HSE06 gives rhombohedral BaIn2PbCl6 in R3, rhombohedral a softest optical mode frequency at q = 0 (negative if unstable) of 32.55 1/cm. AM05 gives cubic Ba2LaFeO6 in Fm-3m, cubic (in the unit cell of Ba2ScFeO6) a magnetic moment per atom of 0.30 Bohr magnetons per atom. PET-MAD-S 1.6 (machine-learned potential) gives orthorhombic SrCa3Te2S2 in Cmmm, orthorhombic (+1.5% isotropic strain within the (001) plane) a mean atomic volume of 29.6 A^3/atom. HSE06 predicts that hexagonal LaNi3Zn2 in P6/mmm, hexagonal has a computed VBM–CBM gap of 0.00 eV. r2SCAN gives rhombohedral Zn5STe4 in R3m, rhombohedral a ΔHf of -0.60 eV atom⁻¹. PBEsol gives CsCl-type TiRu (-4.5% [111] uniaxial strain, lateral dimensions fixed) a softest optical mode frequency at q = 0 (negative if unstable) of 244.1 1/cm. vdW-DF3-opt1 predicts that monoclinic Ba2Bi2O2Se3 in C2/m, monoclinic (remark: doubtful) has a direction-averaged hole mass mh (harmonic mean) of 0.441 m_0. mBEEF gives orthorhombic AgNiIn2Bi2 in F222, orthorhombic a ΔHf of 0.07 eV atom⁻¹. MS-B86bl predicts that cubic CaLaCuGa in F-43m, cubic has a mean atomic volume of 24.9 A^3/atom. r2SCAN gives cubic Mn3Si in Pm-3m, cubic (in the unit cell of Mn3Ge) a softest optical mode frequency at q = 0 (negative if unstable) of 212.1 1/cm. PBEsol gives FrCuO2 in Cmcm (remark: doubtful) a conduction-band effective mass of 1.54 m_0. PBEsol predicts that PtPdCu2 in Fm-3m has a mean atomic volume of 13.1 A^3/atom. PBEsol predicts that tetragonal AuSO4 in I-4, tetragonal (remark: without LO-TO splitting) has a highest Γ-point phonon frequency of 1000 1/cm. MS1 predicts that tetragonal NbPt4 in I4/m, tetragonal has a mean atomic volume of 15.2 A^3/atom. SCAN+rVV10 gives trigonal TiSn3S4Se4 in P3m1, trigonal a mean atomic volume of 24.1 A^3/atom. LDA (VWN) predicts that ZrTaB4 in Immm has a computed VBM–CBM gap of 0.00 eV. PBEsol predicts that monoclinic InGa2BSb3P in Cm, monoclinic (+2% isotropic strain within the (010) plane) has a mean in-plane stress σ∥ (positive = tensile) of 2.209 GPa. PET-OMat-S (machine-learned potential) predicts that RbNaAsH in P3m1 (remark: without LO-TO splitting) has a highest Γ-point phonon frequency of 1932 1/cm. WC gives tetragonal Mg3Sc2Os in P4/mmm, tetragonal an average DOS within approximately ±0.2 eV of the Fermi level of 0.420 states/eV per atom. AM05 gives Cs2VI3F in Immm an average DOS within approximately ±0.2 eV of the Fermi level of 0.419 states/eV per atom, a DOS spin polarization near EF of 100 % and a highest spin moment of any atom of 2.901 μB. HSE06 predicts that orthorhombic Au6LiAg in Cmmm, orthorhombic (ε_[010] = -1.5%, uniaxial) has an average DOS within approximately ±0.2 eV of the Fermi level of 0.241 states/eV per atom, an E_strain of 0.567 meV per atom and a uniaxial stress (tension positive) of -0.731 GPa. PBEsol gives rhombohedral HgMg3Te3Se in R3m, rhombohedral a conduction-band effective mass of 0.12 m_0. MACE-MPA-0 (machine-learned potential) predicts that tetragonal Ni2ZrGe2 in I4/mmm, tetragonal has a stiffness matrix element C44 of 70.98 GPa, a Poisson's ratio (Hill) of 0.333, a polycrystalline P-wave velocity of 5.377 km s⁻¹, a vt (polycrystal) of 2.689 km s⁻¹ and a θD from the mean sound velocity of 365.9 K. r2SCAN+SOC gives CuTaGe in I4/mmm an average DOS within approximately ±0.2 eV of the Fermi level of 0.225 states/eV per atom. SevenNet-0 (machine-learned potential) gives hexagonal FeTe in P6_3/mmc, hexagonal a mean atomic volume of 18.3 A^3/atom. When it is measured, the volume is 17.67 Å³/atom (diffraction). PBEsol predicts that Mg3La3Sc3Cd2In in Imm2 has a mean atomic volume of 25.6 A^3/atom. SOGGA gives tetragonal YC2 in I4/mmm, tetragonal (+1% isotropic strain within the (001) plane) (remark: without LO-TO splitting) a highest Γ-point phonon frequency of 1640 1/cm. r2SCAN+rVV10 predicts that monoclinic KSbSe2 in C2/c, monoclinic (remark: doubtful: it includes the strain energy of another functional's geometry) has a ΔHf of -0.81 eV atom⁻¹. TM gives hexagonal VZn3 in P6_3/mmc, hexagonal a magnetic moment per atom of 0.25 Bohr magnetons per atom. MACE-MPA-0 (machine-learned potential) predicts that rhombohedral PtNi3O6 in R3, rhombohedral (under biaxial strain of +3% in the (0001) plane, other dimensions fixed) (remark: without LO-TO splitting) has a highest Γ-point phonon frequency of 526 1/cm. r2SCAN+D3(BJ) gives orthorhombic RbBa2TaO5 in Immm, orthorhombic (+1.6% isotropic strain within the (010) plane) (remark: without LO-TO splitting) a highest Γ-point phonon frequency of 678 1/cm. HSE06 predicts that tetragonal AlLa2 in P4/mmm, tetragonal (in the unit cell of MgLa2) has an average DOS within approximately ±0.2 eV of the Fermi level of 0.871 states/eV per atom.